| formula | space group | system | functional | atomic volume [Å^3/atom] | measured |
|---|---|---|---|---|---|
| TiWCu4 | F-43m | - | PET-OMat-S (machine-learned potential) | 13 | - |
| Cr2WNbN2 | P4mm | - | DFT-PBE | 11 | - |
| SnTiS4 | P3m1 | uniaxial [11-20] strain of -1.5% | SevenNet-0+D3(BJ) (machine-learned potential) | 20 | - |
| SrSnS3 | Amm2 | at 4.5 GPa | DFT-PBE | 24 | - |
| B3 hafnium nitride | - | - | DFT-PBEsol | 15 | HfN (Fm-3m): volume = 11.53 Å³/atom (diffraction) |
| Ga7InSe4S4 | Cm | uniaxial [010] strain of +2% | PET-OMAD-S+D3(BJ) (machine-learned potential) | 22 | - |
| NbSc2SrO6 | R32 | P = 1.5 GPa | DFT-PBEsol | 12 | - |
| rock-salt TiC | Fm-3m | -2% uniaxial strain along [001] | GFN1-xTB (tight binding) | 10 | unstrained TiC (Fm-3m): volume = 10.13 Å³/atom (diffraction) |
| ThIr5 | P6/mmm | - | MACE-MPA-0 (machine-learned potential) | 18 | volume = 17.61 Å³/atom (diffraction) |
| half-Heusler lanthanum platinum bismuthide | - | - | CHGNet 0.3.0 (machine-learned potential) | 28 | - |
| ZnHgCdS3 | P3m1 | (0001)-plane biaxial strain: +2% | Stillinger-Weber (force field) | 24 | - |
| AlGaPSb | P3m1 | - | optB86b-vdW | 25 | - |